Formula & Space group & Case & Method & Calculated E$_{g}$ [eV] & observed \\
\hline
Cd5S3Se2 & Imm2 & - & HISS & 2.08 & - \\
RbKC2 & Pnma & (010) surface, 8.6 Å film & DFT (PBEsol) & 2.73 & - \\
trigonal PbI$_{2}$ & P3m1, no. 156 & 2D form, 4 layers & r2SCAN+rVV10 & 2.67 & PbI2 (R-3m): band gap 2.8 eV (film, 2 layers, scanning tunnelling spectroscopy) \\
Ca2LaYAl4Si4 & C2/m & - & DFT (PBEsol) & 0.00 & - \\
TaCoNiAl & F-43m & (110) surface, 8.3 Å film & HSE06 hybrid DFT & 0.00 & - \\
In2BiSe & Fddd & - & r2SCAN meta-GGA & 0.00 & - \\
monoclinic CsH$_{2}$N(110) surface & P2$_{1}$/m, no. 11 & 9.6 Å film & SCAN & 2.26 & - \\
monoclinic HfZrS$_{2}$Se$_{2}$ & C2/m, no. 12 & 2D form, 2 layers & HSE03 & 1.28 & - \\
tetragonal CaPdCuGa$_{2}$(100) surface & I$\bar{4}$m2, no. 119 & 4.2 Å film & HISS & 0.00 & - \\
hexagonal Mg$_{3}$RhPt$_{2}$In$_{3}$ & P$\bar{6}$2m, no. 189 & - & DFT-LDA & 0.00 & - \\
hexagonal Mg$_{2}$PtSn(0001) surface & P6$_{3}$/mmc, no. 194 & 8.4 Å film & r2SCAN meta-GGA & 0.00 & - \\
orthorhombic Zr$_{5}$In$_{3}$ & Fmmm, no. 69 & - & HSE06 hybrid DFT & 0.00 & - \\
tetragonal Mg$_{3}$La$_{4}$Sc & P4/mmm, no. 123 & - & HSE12s & 0.00 & - \\
cubic FeCo$_{3}$N$_{4}$ & P$\bar{4}$3m, no. 215 & - & DFT (PBEsol) & 0.00 & - \\
powellite (CaMoO$_{4}$) & - & (001)-oriented surface, 5.7 Å film & r2SCAN meta-GGA & 4.04 & bulk CaMoO4 (I41/a): band gap 3.87 eV (powder, optical band gap) \\
Ca2MgAsBi & Cmc21 & - & DFT (PBEsol) & 0.81 & - \\
orthorhombic LaPd$_{2}$ZnHg & F222, no. 22 & - & BEEF-vdW & 0.00 & - \\
MoZr2N3 & P21/m & - & rev-vdW-DF2 & 0.00 & - \\
tetragonal NbVO$_{5}$(100) surface & P4/nmm, no. 129 & 16.9 Å film & HSEsol & 3.01 & - \\
orthorhombic Fe$_{6}$Pt$_{5}$Ni(001) surface & Immm, no. 71 & 5.6 Å film & DFT (PBEsol) & 0.00 & - \\
LiGaO2 & I-42d & (110) surface, 4.7 Å film & HISS & 5.01 & bulk LiGaO2 (Pna21): band gap 5.6 eV (powder, optical band gap) \\
monoclinic Hf$_{2}$CoAu(010) surface & P2$_{1}$/m, no. 11 & 6.2 Å film & HSEsol & 0.00 & - \\
hexagonal CrAl$_{3}$ & P6$_{3}$/mmc, no. 194 & - & DFT (PBEsol) & 0.00 & - \\
tetragonal Sc$_{2}$Zn(100) surface & I4/mmm, no. 139 & 8.1 Å film & HISS & 0.00 & - \\